DFT results

MnSe (F-43m, cubic), ferromagnetic by PBE (remark: doubtful: it includes the strain energy of another functional's geometry) -> enthalpy of formation -0.27 eV atom⁻¹; vs measured: MnSe (α, Fm-3m): formation enthalpy = -177.9 kJ/mol (298 K)
CdSiSb2 (P4/mmm, tetragonal) by PBE (remark: doubtful: it includes the strain energy of another functional's geometry) -> enthalpy of formation 0.41 eV atom⁻¹
Ba2Si3Ge (P-1, triclinic) by PBEsol -> enthalpy of formation -0.42 eV atom⁻¹
SrAgAsS3 (Cc, monoclinic) by PW91 (remark: doubtful: it includes the strain energy of another functional's geometry) -> enthalpy of formation -0.80 eV atom⁻¹
Fe5Y8C12 (C2/m, monoclinic) by PBE -> enthalpy of formation -0.22 eV atom⁻¹
NaGaF4 (I-4m2) by PBE -> enthalpy of formation -2.57 eV atom⁻¹
TiZrSr2O6 (Amm2, orthorhombic) by PBE -> enthalpy of formation -3.18 eV atom⁻¹
Ni2PdCoSi8 (Cm, monoclinic) by PBEsol -> enthalpy of formation -0.46 eV atom⁻¹
FeMnNi2 (F-43m) by MACE-MPA-0 (machine-learned potential) (remark: not the ground state) -> enthalpy of formation 0.06 eV atom⁻¹
Zn6CdCaS8 (P-42m, tetragonal) by r2SCAN (remark: doubtful: it includes the strain energy of another functional's geometry) -> enthalpy of formation -1.05 eV atom⁻¹
HgCaC2O6 (R-3, rhombohedral) by r2SCAN -> enthalpy of formation -1.75 eV atom⁻¹
PdNi5GeSi5 (Pmm2) by MACE-MPA-0 (machine-learned potential) (remark: doubtful) -> enthalpy of formation -0.39 eV atom⁻¹
LuGaYN3 (Imm2) by PET-OMAD-S (machine-learned potential) -> enthalpy of formation -1.12 eV atom⁻¹
TaZrSi2 (Pmm2, orthorhombic) by PBE -> enthalpy of formation -0.36 eV atom⁻¹
Au2Ba3O6 (I4/mmm, tetragonal) by PBEsol -> enthalpy of formation -1.51 eV atom⁻¹
HgCdSe2 (P-4m2, tetragonal) by r2SCAN -> enthalpy of formation -0.49 eV atom⁻¹
Ba2YTaO6 (P4/mmm) by PBE (remark: doubtful: it includes the strain energy of another functional's geometry) -> enthalpy of formation -3.16 eV atom⁻¹
ScLaO3 (P-3m1, trigonal) by AM05 (remark: doubtful: it includes the strain energy of another functional's geometry) -> enthalpy of formation -3.47 eV atom⁻¹
Hf3ZrSi8 (Cm, monoclinic) by SevenNet-l3i5 (machine-learned potential) -> enthalpy of formation -0.59 eV atom⁻¹
Cu3Au (P-6m2, hexagonal) by WC -> enthalpy of formation 0.11 eV atom⁻¹; vs measured: Cu3Au (Pm-3m): formation enthalpy = -28.45 kJ/mol (quoted from Orr)
NaBi2NbO6 (P4mm) by r2SCAN (remark: doubtful: it includes the strain energy of another functional's geometry) -> enthalpy of formation -1.90 eV atom⁻¹
Re2AuAgO8 (I-4, tetragonal) by MACE-MPA-0+D3(BJ) (machine-learned potential) (remark: doubtful: it relaxed to a cell whose proportions differ from the given one's by over 8%) -> enthalpy of formation -1.29 eV atom⁻¹
LuYAl2O6 (Fm-3m) by MACE-MPA-0 (machine-learned potential) -> enthalpy of formation -3.32 eV atom⁻¹
Pt4PdNi3Si8 (Pm) by LDA -> enthalpy of formation -0.67 eV atom⁻¹